First-principles data

PBE+U predicts that O6 Pb1 Sr1 Ti2 [Pmm2] (cell parameters taken from SrPbZr2O6) has a calculated band gap of 2.40 eV. Measurements on Pb0.5Sr0.5TiO3 (alloy) find an optical gap of 3.55 eV (film). PBE+SOC predicts that a free-standing 2D crystal of Hf1 S2 Se2 Sn1 (uniaxial strain ε_yy = -1.5%, y in-plane and ⊥ shortest lattice vector) has a calculated band gap of 0.00 eV. GGA-PBEsol gives Al1 Bi2 Fe1 O6 [P4/mmm] (at p = 6 GPa) a dilatation ΔV/V of -2.829 %. SevenNet-0 (machine-learned potential) predicts that Fe1 Mn1 Pt1 [P3m1] has a V/N of 12.6 A^3/atom. r2SCAN meta-GGA predicts that Pb3 S1 Se2 [Immm] has a V/N of 28.5 A^3/atom. r2SCAN meta-GGA gives In6 N1 P3 Sb2 [P3m1] (-1.6% [1-100] uniaxial strain) a V/N of 26.7 A^3/atom. GGA-PBE gives indium(III) phosphide ((001)-plane biaxial strain: +1%) (remark: without LO-TO splitting) a highest optical phonon frequency at Γ of 280 cm⁻¹. In the lab, unstrained InP (zinc blende, F-43m) shows a highest zone-centre phonon of 302 cm⁻¹ (confocal micro-Raman). SevenNet-l3i5+D3(BJ) (machine-learned potential) gives ordered In0.25Ga0.75Se0.75S0.25 [P3m1] ((0001)-plane biaxial strain: -0.8%) a V/N of 24.8 A^3/atom. SevenNet-0 (machine-learned potential) gives Au1 Gd2 Sn4 [P-4m2] (remark: without LO-TO splitting) a highest optical phonon frequency at Γ of 137 cm⁻¹. PET-MAD-S 1.6 (machine-learned potential) predicts that Ag1 In1 [R-3m] has a V/N of 20.6 A^3/atom. GGA-PBE predicts that CaLaNi2S6 [Fm-3m] has a V/N of 18.9 A^3/atom. MEAM (force field) gives MnFe4 [I4/mmm] (remark: doubtful: it relaxed to a cell whose proportions differ from the given one's by over 8%) a lowest q = 0 optical phonon frequency ν_opt (minus sign if imaginary) of 98.24 cm⁻¹. GGA-PBE predicts that ordered Zr0.5Ti0.5 [Pm-3m] has a V/N of 19.9 A^3/atom. r2SCAN meta-GGA predicts that Sb1 Te1 Th1 [P4/nmm] ((100)-plane biaxial strain: +2%) has an energy difference ΔE with respect to the unstrained lattice of 8.039 meV per atom and an average of the two in-plane principal stresses (tension taken as positive) of 1.999 GPa. GGA-PBEsol gives Al2 Cd1 Se2 Te2 [Ama2] (C2 atomic arrangement with 50% mixed pairs) a m_h* (harmonic average over directions) of 0.284 m_e and an energy per atom referenced to the C2-ordered phase with 67% unlike pairs of 45.59 meV per atom. GGA-PBEsol predicts that Al2 La1 Lu1 O6 [Imm2] ((100)-plane biaxial strain: -0.5%) has a calculated band gap of 4.35 eV. GGA-PBEsol predicts that 6H-carborundum [P6_3mc] (P63mc (form 2) before relaxation) has a total energy with respect to the P3m1 structure of -0.15 meV per atom. rev-vdW-DF2 gives ordered W0.5Mo0.5O3 [Pm] ([100], [010] shear strain component = +2.25%) an energy difference ΔE with respect to the unstrained lattice of 1.461 meV per atom and a shearing stress of 1.634 GPa. r2SCAN meta-GGA predicts that B4 In1 N5 [R3m] (cell parameters taken from GaB4N5) has an average nearest-neighbor distance of 1.531 angstrom and a ⟨d⟩ from the In site to its 4 NNs of 1.986 angstrom. r2SCAN meta-GGA gives AuCu3-type YPt3 a lowest q = 0 optical phonon frequency ν_opt (minus sign if imaginary) of 118.4 cm⁻¹. GGA-PBE gives SrSnTi2O6 [P4/mmm] (at 2 GPa) a conduction-band effective mass of 0.61 m_e. GGA-PBEsol predicts that NaKNiF4 [I4mm] (-2.4% biaxial strain in the (001) plane) has a V/N of 13.4 A^3/atom. PBE+D3 gives Cl1 H2 Li1 O1 [Cmcm] (+1.5% biaxial strain parallel to (100), zero out-of-plane strain) a conduction-band effective mass of 0.48 m_e. r2SCAN meta-GGA predicts that LiBiMoO6 [Imma] has a calculated smallest direct gap of 1.953 eV.